First-principles data

| formula | space group | method | V/N [A^3/atom] | expt. |
|---|---|---|---|---|
| Lu15Bi16TaO48 | R3 | DFT (r2SCAN) | 15.2 | - |
| VFeCo4Ga2 | R-3m | DFT (r2SCAN) | 11.7 | - |
| Fe₃CoAl | R3̄m | DFT (r2SCAN) | 11.8 | - |
| Cu₂Al₂TeSe₃ | C2 | r2SCANh | 23.0 | - |
| matsubaraite (Sr₄Ti₅Si₄O₂₂) | C2/m | r2SCAN+U | 12.2 | volume 12.09 Å³/atom (diffraction) |
| Pt7Cu | Fm-3m | DFT (r2SCAN) | 14.9 | volume 14.77 Å³/atom (diffraction) |
| Bi15Sc16HfS48 | R3 | DFT (r2SCAN) | 23.8 | - |
| RhCd8Sn7Sb8As8 | P1 | r2SCAN+rVV10 | 30.4 | - |
| InOsO₄ | P2₁/c | DFT (r2SCAN) | 11.8 | - |
| wolframite-type scandium orthotantalate | - | r2SCAN+rVV10 | 11.6 | - |
| BiGa₂Se₄ | P4/nnc | r2SCAN+rVV10 | 26.9 | - |
| Ti₃O | P3̄1c | DFT (r2SCAN) | 13.5 | volume 13.72 Å³/atom (diffraction) |
| Y₇CuIn₈Te₁₆ | Cm | HSEsol | 32.1 | - |
| Zn8Ti7OsN16 | P1 | r2SCANh | 11.9 | - |
| Ag₂MgSiS₄ | I4̄ | DFT (r2SCAN) | 21.6 | - |
| La2ZnTiO6 | P21/c | DFT (r2SCAN) | 12.4 | volume 12.33 Å³/atom (diffraction) |